First-principles data

- pyrite platinum pernitride, +1.5% uniaxial strain along [001]: r²SCAN crystal density 13.08 g cm⁻³, average nearest-neighbor distance 1.639 angstrom, min. N–1NN distance 1.417 angstrom, maximum first-shell bond length around nitrogen 1.417 angstrom, ⟨ε⊥⟩ -0.161 %
- tetragonal Hf2TaC2N (space group No. 107): GGA-PBEsol computed electronic band gap 0.0 eV
- orthorhombic Mo4C3 (space group No. 65): r²SCAN crystal density 8.927 g cm⁻³, average nearest-neighbor distance 2.146 angstrom, cell parameter a 6.046 angstrom, lattice parameter b 8.560 angstrom, c lattice constant 3.018 angstrom, average Mo-site bond length (first coordination sphere) 2.163 angstrom
- CsH2N (space group Cm): r2SCAN+D3(BJ) frequency of the lowest Γ-point optical mode (negative values denote imaginary frequencies) 74.50 cm^-1, mean high-frequency relative permittivity 2.749, n_avg (long-wavelength limit, mean over directions) 1.658
- trigonal MgYNi2P2 (space group No. 164): PBEsol+DMFT largest long-lived d-shell local moment in the paramagnetic state 0.047 μB, largest instantaneous d-shell magnetic moment 0.939 μB, QP mass enhancement 1.183
- monoclinic La4S2TeSeH4 (space group No. 12): DFT-LDA ΔHf -1.6 eV atom⁻¹
- orthorhombic TaMo2 (space group No. 63), on the lattice of WMo2: r²SCAN electron-phonon mass enhancement parameter λ 0.268, electron mean free path (EMFP) at 300 K 17.33 nm
- MgAl2O4 spinel (space group Fd-3m), -1% uniaxial strain along [110]: MACE-MPA-0 (machine-learned potential) elastic strain energy 0.819 meV atom⁻¹, applied uniaxial stress (σ > 0 for tension) -2.734 GPa
- cubic Lu3TlC (space group No. 221), on the lattice of La3TlC: GGA-PBEsol electronic DOS in a window of about ±0.2 eV centered on the Fermi energy 0.163 states/eV per atom
- tetragonal ordered InP0.4As0.6 (space group No. 119): PET-OMat-S (machine-learned potential) (remark: without LO-TO splitting) highest phonon wavenumber at q = 0 (without LO–TO splitting) 295 cm^-1
- BaNiZnF6 (space group P312): DFT-LDA maximum local spin moment 1.662 μB
- monoclinic AlScO3 (space group No. 11): AM05 conduction-band effective mass 2.64 m₀
- tetragonal PtAu4 (space group No. 87): r²SCAN electronic DOS in a window of about ±0.2 eV centered on the Fermi energy 0.309 states/eV per atom
- rhombohedral ordered Sn0.25Ge0.75 (space group No. 166): HSE electronic DOS in a window of about ±0.2 eV centered on the Fermi energy 0.024 states/eV per atom
- orthorhombic Ba2GaSi (space group No. 38): r²SCAN crystal density 4.581 g cm⁻³, lattice parameter b 4.975 angstrom, c lattice constant 12.69 angstrom
- hexagonal BaZnOTe (space group No. 186): MS0 hole conductivity effective mass (directional harmonic mean) 0.341 m₀
- tetragonal MgTi2Pd3 (space group No. 123): DFT-LDA electronic DOS in a window of about ±0.2 eV centered on the Fermi energy 0.967 states/eV per atom
- orthorhombic La3Hf2ScGa6 (space group No. 65): r²SCAN (remark: doubtful: the cell and its end members may not have kept one structure) energy of mixing ΔE_mix (reference states: LaScGa2 and LaHfGa2, both in space group P4/mmm) 0.686 meV atom⁻¹
- trigonal CsKSbH (space group No. 156): GGA-PBEsol stiffness matrix element C44 2.84 GPa, Voigt–Reuss–Hill shear modulus 3.08 GPa, E_Hill 8.14 GPa, ν (Hill average) 0.322, speed of sound (longitudinal, polycrystalline) 1.859 km s⁻¹, transverse wave speed cT in a polycrystalline solid 0.954 km s⁻¹
- Ta4Nb3 (space group P6/mmm), -3.6% biaxial strain in the (0001) plane: r²SCAN frequency of the lowest Γ-point optical mode (negative values denote imaginary frequencies) 94.13 cm^-1
- tetragonal Ta2Zr2GeSi (space group No. 99): mBEEF electronic DOS in a window of about ±0.2 eV centered on the Fermi energy 0.623 states/eV per atom
- tetragonal B7N5P2 (space group No. 119), at 10 GPa: r²SCAN relative volume change -3.203 %
- Cu2HfS3 (space group C2/m): HSE ΔHf -1.0 eV atom⁻¹
- trigonal Ti5HfCN5 (space group No. 156): HSE03 volume per atom 10 Å³/atom
- orthorhombic silver thiophosphate (space group No. 31): HSE volume per atom 22 Å³/atom [measured: volume 21.32 Å³/atom (diffraction)]
- Cr2AlB2 MAB phase: DFT-LDA volume per atom 9 Å³/atom
- Ti4InC2Se (space group P-6m2): DFT-LDA ΔHf -1.0 eV atom⁻¹
- Al2Cu2S2TeSe (space group Cm): GGA-PBEsol frequency of the lowest Γ-point optical mode (negative values denote imaginary frequencies) 25.51 cm^-1
- orthorhombic InAl3AsSb3 (space group No. 38): PET-OMat-S (machine-learned potential) K0 49 GPa
- tetragonal B3N2P (space group No. 119), +1.5% biaxial strain in the (110) plane, other dimensions held: r²SCAN computed electronic band gap 1.5 eV
- MgCdGe2P4 (space group I-4), on the lattice of MgCdSi2P4: GGA-PBEsol frequency of the lowest Γ-point optical mode (negative values denote imaginary frequencies) 63.86 cm^-1
- trigonal WVS3Se (space group No. 156): HSE06+D3(BJ) volume per atom 17 Å³/atom